DFT results

Compound  Symmetry  Functional  Remark  Result  experiment
cupric oxide  P4$_{2}$/mnm  PBEsol  without LO-TO splitting  highest phonon wavenumber at q = 0 (without LO–TO splitting) 540 cm-1  CuO (monoclinic tenorite, C2/c): highest zone-centre phonon 633.5 cm⁻¹ (powder, in situ Raman)
Th-Cu-Al compound ThCu$_{4}$Al$_{8}$  I4/mmm  r2SCAN  -  elastic constant C$_{33}$ 182.1 GPa; elastic constant C$_{44}$ 59.32 GPa; Poisson's ratio (Voigt–Reuss–Hill average) 0.278; polycrystalline longitudinal sound velocity 5.778 km s⁻¹; polycrystalline shear wave velocity 3.205 km s⁻¹; Debye characteristic temperature from elastic data 427.0 K  -